Computed values

Calculations on SiP2O7 (silicon pyrophosphate) (P6_3/m) with hybrid DFT (HSE06) yield a V/N of 11.7 A^3/atom. As measured, SiP2O7 (P21/c) has a volume of 11.01 Å³/atom (diffraction).
With DFT (r2SCAN), we obtain for the (102) facet of KAsO3 (potassium metaarsenate) (P-1) a surface energy per unit area of 0.24 J/m^2.